Simulation summary

Within PBE+D3(BJ), Sn2TaS3Se3 in P3m1 (at 1.5 GPa) is found to have a volume of 22 Å³ per atom. Sc2O2Se in I-4m2 was studied in DFT-LDA, where its volume equals 15 Å³ per atom. Fe2PtNi in Pmm2 (-1% biaxial strain in the (010) plane) was studied in DFT (PBEsol), where its volume equals 12 Å³ per atom. L12 Ir3Hf was studied in DFT (PBE), where its volume equals 16 Å³ per atom. Experimentally, Ir3Hf (Pm-3m) has a volume of 15.13 Å³/atom (diffraction).